| Formula | Symmetry | Functional | Remark | Result | measured |
|---|---|---|---|---|---|
| Ni4Cu3 | I4/mmm | DFT (r2SCAN) | the magnetic order is undecided | largest site-resolved magnetic moment 0.72 μ_B; saturation magnetization 0.00 T; magnitude of the spin polarisation of the Fermi-level density of states 0.00 %; energy gain of the FM state over the most stable alternative spin configuration -3 meV per magnetic atom | - |
| orthorhombic VMn2O5 | Pnma, no. 62 | r²SCAN+U | - | largest site-resolved magnetic moment 4.17 μ_B; saturation magnetization 0.47 T; energy gain of the FM state over the most stable alternative spin configuration -6.5 meV per magnetic atom | - |
| rhombohedral Ga2Fe3 | R-3m, no. 166 | DFT (r2SCAN) | - | largest site-resolved magnetic moment 2.42 μ_B; saturation magnetization 1.11 T; magnitude of the spin polarisation of the Fermi-level density of states 35 %; energy gain of the FM state over the most stable alternative spin configuration 13 meV per magnetic atom | - |
| rhombohedral Sc4Te2Se | R-3m, no. 166 | DFT (PBEsol) | the magnetic order is undecided | largest site-resolved magnetic moment 0.19 μ_B; saturation magnetization 0.05 T; magnitude of the spin polarisation of the Fermi-level density of states 38 %; energy gain of the FM state over the most stable alternative spin configuration 1 meV per magnetic atom | - |
| triclinic PdCd15Hg16O16Se16 | P1, no. 1 | DFT (r2SCAN) | the magnetic order is undecided | largest site-resolved magnetic moment 1.01 μ_B; saturation magnetization 0.02 T; energy gain of the FM state over the most stable alternative spin configuration 0.0 meV per magnetic atom | - |
| Mn2CoB2 | Cmmm | DFT (r2SCAN) | - | largest site-resolved magnetic moment 2.71 μ_B; saturation magnetization 1.76 T; magnitude of the spin polarisation of the Fermi-level density of states 53 %; energy gain of the FM state over the most stable alternative spin configuration 52 meV per magnetic atom | - |
| Be15MoO16 | Cm | DFT (r2SCAN) | - | largest site-resolved magnetic moment 1.98 μ_B; saturation magnetization 0.20 T; energy gain of the FM state over the most stable alternative spin configuration 263 meV per magnetic atom | - |
| monoclinic V2AuSe4 | Cm, no. 8 | r²SCAN+rVV10 | the magnetic order is undecided | largest site-resolved magnetic moment 1.16 μ_B; saturation magnetization 0.00 T; magnitude of the spin polarisation of the Fermi-level density of states 0.00 % | - |
| rhombohedral Fe3MnSi4 | R3, no. 146 | DFT (PBEsol) | the magnetic order is undecided | largest site-resolved magnetic moment 0.48 μ_B; saturation magnetization 0.12 T; magnitude of the spin polarisation of the Fermi-level density of states 43 %; energy gain of the FM state over the most stable alternative spin configuration -1 meV per magnetic atom | - |
| orthorhombic Rh2Sr3O7 | Ccce, no. 68 | DFT (r2SCAN) | the magnetic order is undecided | largest site-resolved magnetic moment 0.52 μ_B; saturation magnetization 0.15 T; magnitude of the spin polarisation of the Fermi-level density of states 100 %; energy gain of the FM state over the most stable alternative spin configuration 0.0 meV per magnetic atom | - |
| Mn3MoS6 | P-1 | DFT (r2SCAN) | - | largest site-resolved magnetic moment 3.73 μ_B; saturation magnetization 0.00 T; magnitude of the spin polarisation of the Fermi-level density of states 0.00 %; energy gain of the FM state over the most stable alternative spin configuration -8 meV per magnetic atom | - |
| Li2Ni4Si4O13 | P-1 | r²SCAN+U | - | largest site-resolved magnetic moment 1.72 μ_B; saturation magnetization 0.00 T; energy gain of the FM state over the most stable alternative spin configuration -5 meV per magnetic atom | - |
| NiMn2Se4 | Fd-3m | DFT (r2SCAN) | - | largest site-resolved magnetic moment 3.78 μ_B; saturation magnetization 0.50 T; magnitude of the spin polarisation of the Fermi-level density of states 95 %; energy gain of the FM state over the most stable alternative spin configuration 83 meV per magnetic atom | - |
| orthorhombic U2O5 (diuranium pentoxide) | Pbam, no. 55 | DFT (r2SCAN) | - | largest site-resolved magnetic moment 0.89 μ_B; saturation magnetization 0.00 T; energy gain of the FM state over the most stable alternative spin configuration -12 meV per magnetic atom | - |
| brucite-type manganese(II) hydroxide | - | DFT (r2SCAN) | - | largest site-resolved magnetic moment 4.26 μ_B; saturation magnetization 0.00 T; energy gain of the FM state over the most stable alternative spin configuration -9 meV per magnetic atom | ordered moment 4.9 μB (trigonal, for Mn, 4.2 K) |
| tetragonal NpNa4Se5 | I4/m, no. 87 | DFT (r2SCAN) | the magnetic order is undecided | largest site-resolved magnetic moment 2.15 μ_B; saturation magnetization 0.00 T | - |
| CaNi | R-3m | r²SCAN+rVV10 | the magnetic order is undecided | largest site-resolved magnetic moment 0.15 μ_B; saturation magnetization 0.03 T; magnitude of the spin polarisation of the Fermi-level density of states 30 %; energy gain of the FM state over the most stable alternative spin configuration 0.0 meV per magnetic atom | - |
| 1T-chromium ditelluride | - | rev-vdW-DF2 | the magnetic order is undecided | largest site-resolved magnetic moment 2.66 μ_B; saturation magnetization 0.37 T; magnitude of the spin polarisation of the Fermi-level density of states 47 %; energy gain of the FM state over the most stable alternative spin configuration 4 meV per magnetic atom | saturation moment per atom 0.5667 μB |
| CdFeCl4 | P-42c | r²SCAN+U+rVV10 | the magnetic order is undecided | largest site-resolved magnetic moment 3.51 μ_B; saturation magnetization 0.00 T; energy gain of the FM state over the most stable alternative spin configuration 0.0 meV per magnetic atom | - |
| CsWN2 | Fd-3m | r²SCANh | - | largest site-resolved magnetic moment 0.19 μ_B; saturation magnetization 0.07 T | - |
| hexagonal Cu9Mn3Pr2As7 | P-6, no. 174 | DFT (r2SCAN) | 4f moments left out; the magnetic order is undecided | largest site-resolved magnetic moment 4.12 μ_B; saturation magnetization 0.17 T; magnitude of the spin polarisation of the Fermi-level density of states 7 %; energy gain of the FM state over the most stable alternative spin configuration -108 meV per magnetic atom | - |
| LiNbO3-type ScFeO3 | R3c, no. 161 | hybrid DFT (HSE06) | - | largest site-resolved magnetic moment 3.94 μ_B; saturation magnetization 0.00 T; energy gain of the FM state over the most stable alternative spin configuration -155 meV per magnetic atom | ordered moment 3.71 μB (for Fe, roughly, at 5 K) |
| monoclinic Sn11AuO24 | P2/m, no. 10 | DFT (r2SCAN) | - | largest site-resolved magnetic moment 0.34 μ_B; saturation magnetization 0.00 T | - |
| monoclinic Ni8Co2Mn | C2/m, no. 12 | DFT (r2SCAN) | - | largest site-resolved magnetic moment 3.51 μ_B; saturation magnetization 1.28 T; magnitude of the spin polarisation of the Fermi-level density of states 64 %; energy gain of the FM state over the most stable alternative spin configuration 50 meV per magnetic atom | - |